DFT results

[DFT (r2SCAN)] Ni3Cu3Sn2 [Pm], -1% uniaxial strain along [100]: electronic density of states near the Fermi level (within about 0.2 eV) = 0.449 states/eV per atom, elastic strain energy = 0.378 meV atom⁻¹, σ (uniaxial, tension positive) = -0.988 GPa
[DFT (PBE)] Ga3AlAu4O8 [P-3m1]: formation energy = -1.34 eV per atom
[PBE+U] Al8Mn4Eu [I4/mmm]: largest single-site spin moment (m_max) = 6.660 μ_B
[DFT (r2SCAN)] rutile GeO2 (remark: doubtful: it includes the strain energy of another functional's geometry): ΔE (vs. P41212 phase) = -105.8 meV atom⁻¹
[DFT (PBE)] alpha-Rh2O3, under biaxial strain of +1.6% in the (0001) plane: V/N = 11.0 A^3/atom
[DFT (PBEsol)] Fe2BiAlO6 [R3]: direction-averaged hole mass m_h (harmonic mean) = 1.672 m_e, largest single-site spin moment (m_max) = 3.642 μ_B
[DFT (PBE)] Zr2S2SeTe, sheet: electronic density of states near the Fermi level (within about 0.2 eV) = 0.092 states/eV per atom
[DFT (PBEsol)] Pb3CdTe4 [Pm-3m], under biaxial strain of +1.6% in the (001) plane (remark: doubtful: the k-mesh, or the interpolation on it, may be too coarse): electronic density of states near the Fermi level (within about 0.2 eV) = 0.099 states/eV per atom
[DFT (r2SCAN)] In3ScC3 [P-6m2]: cell length a = 3.804 Å, length of lattice vector c = 9.988 Å, volumetric mass density = 5.646 g/cm³, average nearest-neighbor distance ⟨d_NN⟩ = 2.167 Å
[SevenNet-0 (machine-learned potential)] PtSn2Hf2Se10 [P3m1] (remark: doubtful: it includes the strain energy of another functional's geometry): formation energy = -0.75 eV per atom
[DFT (PBEsol)] PtRb2I6 [Fm-3m], under biaxial strain of -3% in the (001) plane: V/N = 37.3 A^3/atom; vs lab value: unstrained PtRb2I6 (Fm-3m): volume 39.20 Å³/atom (diffraction)
[DFT (PBE)] NiHo2As2 [P63/mmc]: formation energy = -1.24 eV per atom